Calculated properties

* olivine-type lithium cobalt(II) phosphate: r2SCAN+U volume 10.1 Å³ per atom; vs measured: volume = 10.15 Å³/atom (243 K, diffraction)
* Sc3Os2Si (space group Fd-3m): r2SCAN meta-GGA calculated band gap 0.00 eV
* monoclinic rubidium germyl (space group P2_1/m): DD-RSH-CAM with spin-orbit coupling calculated excess of the least direct gap over the band gap by DD-RSH-CAM 0.18 eV
* tetragonal CuMn2NaP2 (space group P4/nmm): a test of r2SCAN's magnetic order (no splitting calculated) mean altermagnetic splitting in HSE06 0.000 eV
* cubic VZrF6 (space group Fm-3m): r2SCAN+rVV10 density 3.18 g/cm³, energy above competing phases 32 meV/atom, cohesive energy 5.70 eV/atom
* cubic AuTl4Br3 (space group I-43m): r2SCAN+rVV10 density 8.79 g/cm³, energy above competing phases 84 meV/atom, cohesive energy 2.85 eV/atom
* CuNi(TeO3)2 (space group P21/c): r2SCAN+U volume 11.9 Å³ per atom
* tetragonal CoZnGeS4 (space group I-42m): r2SCAN meta-GGA volume 20.5 Å³ per atom
* orthorhombic nickel(IV) fluoride (space group Cmce), no spin: r2SCAN+U volume 11.0 Å³ per atom
* Tl2ThCl6 (space group P21/c): HSE06 hybrid DFT calculated least direct gap 5.27 eV
* tetragonal CaK2H4 (space group I4/mmm): r2SCAN meta-GGA density 1.48 g/cm³, energy above competing phases 28 meV/atom
* orthorhombic IrGdGe2 (space group Immm): r2SCAN meta-GGA formation energy -0.85 eV per atom